Simulation summary

We ran GGA-PBEsol on Au6Pd [#123] (remark: without LO-TO splitting) and found that its highest zone-center phonon is 175 cm⁻¹.
We ran r²SCAN on MgTe [R3m] (remark: without LO-TO splitting) and found that its highest zone-center phonon is 274 cm⁻¹.
When Zn2CdSe2Te [#36] is calculated with GGA-PBEsol (remark: without LO-TO splitting), the highest zone-center phonon is 215 cm⁻¹.
We ran r²SCAN on CdHfN2 [P3m1] (remark: without LO-TO splitting) and found that its highest zone-center phonon is 666 cm⁻¹.
We ran DFT-LDA on Cs2ZnF5 [#123] (+2% equibiaxial strain in (001)) (remark: without LO-TO splitting) and found that its highest zone-center phonon is 458 cm⁻¹.
When VMoN [#129] is calculated with r²SCAN (remark: without LO-TO splitting), the highest zone-center phonon is 612 cm⁻¹.
We ran GGA-PBEsol on HfIrGa5 [#123] (remark: without LO-TO splitting) and found that its highest zone-center phonon is 250 cm⁻¹.
We ran r²SCAN on KCdSbCl6 [#149] (remark: without LO-TO splitting) and found that its highest zone-center phonon is 248 cm⁻¹.
We ran vdW-DF-cx on nickel diselenide [#164] (+2.4% biaxial strain in (0001), no Poisson relaxation) (remark: without LO-TO splitting) and found that its highest zone-center phonon is 237 cm⁻¹.
We ran HSE06+D3(BJ) on Y2SeO5 [Aem2] (remark: without LO-TO splitting) and found that its highest zone-center phonon is 869 cm⁻¹.
We ran r²SCAN+rVV10 on PbAt2 [#186] (-1.2% [11-20] uniaxial strain) (remark: without LO-TO splitting) and found that its highest zone-center phonon is 112 cm⁻¹.
We ran SevenNet-0 (machine-learned potential) on TaW3CN3 [#156] (remark: without LO-TO splitting) and found that its highest zone-center phonon is 870 cm⁻¹.
We ran GGA-PBEsol on PbCd3S4 [#8] (+2% equibiaxial strain in (100)) (remark: without LO-TO splitting) and found that its highest zone-center phonon is 301 cm⁻¹.
We ran rVV10 on In5N4 [R-3m] (on the lattice of Sc5N4) (remark: without LO-TO splitting) and found that its highest zone-center phonon is 568 cm⁻¹.
When YRuIrGa2 [#119] is calculated with PET-OMat-S (machine-learned potential) (remark: without LO-TO splitting), the highest zone-center phonon is 270 cm⁻¹.
When Ge2S3Te [Pm] is calculated with rVV10 (remark: without LO-TO splitting), the highest zone-center phonon is 332 cm⁻¹.
We ran DFT-LDA on B2AsN [P-4m2] (at 4 GPa) (remark: without LO-TO splitting) and found that its highest zone-center phonon is 862 cm⁻¹.
We ran GGA-PBEsol on CuCdInS3 [#8] (remark: without LO-TO splitting) and found that its highest zone-center phonon is 325 cm⁻¹.
We ran GGA-PBEsol on ScVO4 [P2/c] (remark: without LO-TO splitting) and found that its highest zone-center phonon is 847 cm⁻¹. Measurements on ScVO4 (I41/a) find a highest zone-centre phonon of 826.1 cm⁻¹ (powder, Raman).
When Sc2In2YN5 [#166] is calculated with r²SCAN (remark: without LO-TO splitting), the highest zone-center phonon is 629 cm⁻¹.
We ran DFT-LDA on B4PBiSb2 [#160] (remark: without LO-TO splitting) and found that its highest zone-center phonon is 750 cm⁻¹.
When MgCdSTe [#156] is calculated with PBEsol+D3(BJ) (remark: without LO-TO splitting), the highest zone-center phonon is 362 cm⁻¹.
When niobium indium carbide MAX phase is calculated with r²SCAN (remark: without LO-TO splitting), the highest zone-center phonon is 625 cm⁻¹.
When Nb2Ni3RhAl6 [#107] (under 5 GPa) is calculated with r²SCAN (remark: without LO-TO splitting), the highest zone-center phonon is 385 cm⁻¹.